Q: What does optB88-vdW give for pyrite-type osmium disulfide in Pa-3, No. 205?
A: The lattice parameter a is 5.690 angstrom.
In the lab, OsS2 (Pa-3) shows a = 5.607 Å (pyrite).

Task: estimate the PBE+D3 result for Bi6Cu3S10I in Pnma.
Answer: lattice parameter a 17.290 angstrom, unit cell dimension b 3.969 angstrom and c 27.077 angstrom
In the lab, it shows a = 17.476, b = 4.008, c = 27.391 Å (296 K, diffraction, on the paper's own axes).

Q: What does r²SCANh give for Cu2ZnSiS4 in Pmn21?
A: The lattice parameter a is 7.315 angstrom, the unit cell dimension b is 6.424 angstrom and the c is 6.119 angstrom.
As measured, it has a = 7.437, b = 6.4, c = 6.139 Å (296 K, diffraction, on the paper's own axes).

Task: estimate the PBE result for CoSn-type RhPb.
Answer: lattice parameter a 5.752 angstrom and c 4.519 angstrom
When it is measured, a = 5.678, c = 4.428 Å (diffraction).

Q: What does vdW-DF3-opt2 give for langbeinite thallium cadmium sulfate?
A: The lattice parameter a is 10.343 angstrom.
Measurements on it find a = 10.374 Å (diffraction).

Task: estimate the r²SCAN+rVV10 result for iodine monochloride in P2$_{1}$/c, No. 14.
Answer: lattice parameter a 11.873 angstrom, unit cell dimension b 4.282 angstrom, c 11.720 angstrom and unit cell parameter beta 116.43 °

Q: What does vdW-DF3-opt2 give for B2 ScAg in Pm-3m, No. 221?
A: The lattice parameter a is 3.399 angstrom.
Measurements on it find a = 3.412 Å (experimental lattice constant quoted from earlier work).

Q: What does PBEsol give for NH6AsO4 in I-42d?
A: The lattice parameter a is 7.488 angstrom and the c is 8.155 angstrom.
In the lab, it shows a = 7.699, c = 7.729 Å (tetragonal KDP type, 298 K).

Task: estimate the HSE06 result for indium(I) bromide in Cmcm, No. 63.
Answer: lattice parameter a 4.602 angstrom, unit cell dimension b 12.666 angstrom and c 4.660 angstrom
In experiments on it, a = 4.46, b = 12.39, c = 4.73 Å (diffraction, on the paper's own axes).

Q: What does HSEsol give for marokite (CaMn$_{2}$O$_{4}$)?
A: The lattice parameter a is 3.128 angstrom, the unit cell dimension b is 9.870 angstrom and the c is 9.581 angstrom.
When CaMn2O4 (Pbcm) is measured, a = 3.149, b = 9.98, c = 9.66 Å (280 K, diffraction, on the paper's own axes).

Task: estimate the HSEsol result for thorium oxyselenide in P4/nmm, No. 129.
Answer: lattice parameter a 3.992 angstrom and c 6.978 angstrom
When it is measured, a = 4.038, c = 7.03 Å (diffraction).

Task: estimate the BLYP result for Er$_{3}$Al$_{5}$O$_{12}$ garnet.
Answer: lattice parameter a 12.140 angstrom
In the lab, Er3Al5O12 (Ia-3d) shows a = 11.962 Å (garnet).

Q: What does revPBE+D3 give for CrB-type niobium monoboride?
A: The lattice parameter a is 3.256 angstrom, the unit cell dimension b is 8.624 angstrom and the c is 3.126 angstrom.
In experiments on it, a = 3.296, b = 8.722, c = 3.165 Å (polycrystal, 295 K, powder X-ray diffraction, on the paper's own axes).

Q: What does r²SCAN0 give for nickel orthovanadate in Cmce, No. 64?
A: The lattice parameter a is 5.896 angstrom, the unit cell dimension b is 11.327 angstrom and the c is 8.187 angstrom.
In the lab, it shows a = 5.906, b = 11.38, c = 8.24 Å (diffraction, on the paper's own axes).

Task: estimate the PBE result for Rb$_{4}$Ge(P$_{2}$S$_{6}$)$_{2}$ in C2/c, No. 15.
Answer: lattice parameter a 12.918 angstrom, unit cell dimension b 8.406 angstrom, c 24.268 angstrom and unit cell parameter beta 101.68 °

Task: estimate the r²SCAN+D3 result for C15 LaRu$_{2}$.
Answer: lattice parameter a 7.640 angstrom
When LaRu2 (Fd-3m) is measured, a = 7.702 Å (cubic Laves phase, MgCu2 type).

Q: What does B3LYP give for CsPbI2Br in Pnma?
A: The lattice parameter a is 9.241 angstrom, the unit cell dimension b is 11.974 angstrom and the c is 8.915 angstrom.

Task: estimate the optB86b-vdW result for chalcopyrite silver indium sulfide.
Answer: lattice parameter a 5.885 angstrom and c 11.342 angstrom
In the lab, AgInS2 (I-42d) shows a = 5.828, c = 11.19 Å (chalcopyrite, L.T., 298 K).

Task: estimate the PBEsol result for P2Se5 in P21/c.
Answer: lattice parameter a 6.890 angstrom, unit cell dimension b 20.024 angstrom, c 5.527 angstrom and unit cell parameter beta 113.06 °

Q: What does revPBE give for La3CuGeSe7 in P63?
A: The lattice parameter a is 10.891 angstrom and the c is 6.279 angstrom.
Measurements on it find a = 10.62 Å (hexagonal).

Q: What does LDA give for o-lithium borohydride?
A: The lattice parameter a is 6.864 angstrom, the unit cell dimension b is 4.200 angstrom and the c is 6.390 angstrom.

Q: What does HSE06 give for inverse spinel nickel ferrite in Imma, No. 74?
A: The lattice parameter a is 5.915 angstrom, the unit cell dimension b is 5.893 angstrom and the c is 8.304 angstrom.

Task: estimate the HSE06 result for D022 TiAl3 in I4/mmm.
Answer: lattice parameter a 3.810 angstrom and c 8.616 angstrom
Measurements on TiAl3 (I4/mmm) find a = 3.83, c = 8.57 Å (D022).

Q: What does vdW-DF-cx give for Ag2MoI4O14 in C2/c?
A: The lattice parameter a is 12.315 angstrom, the unit cell dimension b is 5.630 angstrom, the c is 17.315 angstrom and the unit cell parameter beta is 99.13 °.